Computed values

Crystal & Symmetry & Case & Functional & Remark & Result & experiment \\
\hline
InCr2LiF8 & I422 & (001) plane strained biaxially by +2.4% & CHGNet 0.3.0 (machine-learned potential) & - & energy relative to the unstrained structure 4.014 meV atom⁻¹; average in-plane normal stress (+ tensile, − compressive) 1.920 GPa & - \\
Sc3GaO6 & R-3 & - & DFT (PBE) & - & arithmetic mean of the Voigt and Reuss shear moduli 73.45 GPa; E_Hill 187.7 GPa; C11 290.9 GPa; C12 130.0 GPa; C13 68.86 GPa & - \\
InGa3NSb3 & R3m & - & DFT (r2SCAN) & doubtful: it includes the strain energy of another functional's geometry & formation enthalpy 0.0 eV/atom & - \\
SrZn2Sb2 & P-3m1 & - & DFT (r2SCAN) & - & computed band gap 0.0 eV & band gap 0.27 eV (polycrystal, thermal gap from the Seebeck maximum) \\
zinc-blende GaAs & F-43m & - & DFT (PBE) & - & average volume per atom 24 A^3/atom & volume 22.59 Å³/atom (diffraction) \\
Fe & Im-3m & relaxed from bcc & MACE-MPA-0 (machine-learned potential) & - & average volume per atom 12 A^3/atom & volume 11.84 Å³/atom (diffraction) \\
AlGa3N4 & P3m1 & -0.75% uniaxial strain along [11-20] & PET-OMAD-S (machine-learned potential) & - & lowest ω_opt(Γ) (< 0 if imaginary) 101.4 cm^-1 & - \\
HgKSb & P6_3mc & - & WC & without LO-TO splitting & highest Γ-point phonon frequency 127 cm^-1 & - \\
SrPbHfTiO6 & Pmmm & -1.5% biaxial strain in the (001) plane & DFT (PBEsol) & - & longest center-to-vertex distance in the Ti coordination polyhedron 1.985 Å; lattice strain Δd/d_0 of the (001) planes 1.118 % & - \\
MgSiPAs & R3m & - & DFT (LDA) & - & average volume per atom 22 A^3/atom & - \\
V8Al2C3N3 & P3m1 & on the lattice of Ti8Al2C3N3 & DFT (PBEsol) & - & DOS within ~0.4 eV of E_F 0.639 states/eV per atom & - \\
NiAs-type BiNi & - & under uniaxial strain of +1% in the [0001] direction & PET-OMAD-S (machine-learned potential) & - & lowest ω_opt(Γ) (< 0 if imaginary) 95.20 cm^-1 & - \\
Si5Ge3Sn2 & R3m & 0.5 GPa & DFT (LDA) & - & average volume per atom 22 A^3/atom & - \\
W4SeTe7 & P3m1 & - & rVV10 & - & bulk modulus 42 GPa & - \\
hexagonal NiMg2 & - & 15 GPa & DFT (PBE) & - & unit-cell edge length a 4.921 Å; cell parameter along the c axis 12.52 Å; crystallographic density D_x 4.073 g/cm³; average distance from each atom to its closest neighbor 2.512 Å; minimum distance from Ni to its nearest neighbors 2.461 Å; longest center-to-vertex distance in the Ni coordination polyhedron 2.553 Å & NiMg2 (NiMg2 type, P6222) at ambient pressure: density 3.46 g/cm³; NiMg2 (hexagonal, P6222) at ambient pressure: a = 5.212, c = 13.247 Å \\
PbSnTi2O6 & P4/mmm & - & hybrid DFT (HSE06) & - & computed band gap 2.1 eV & - \\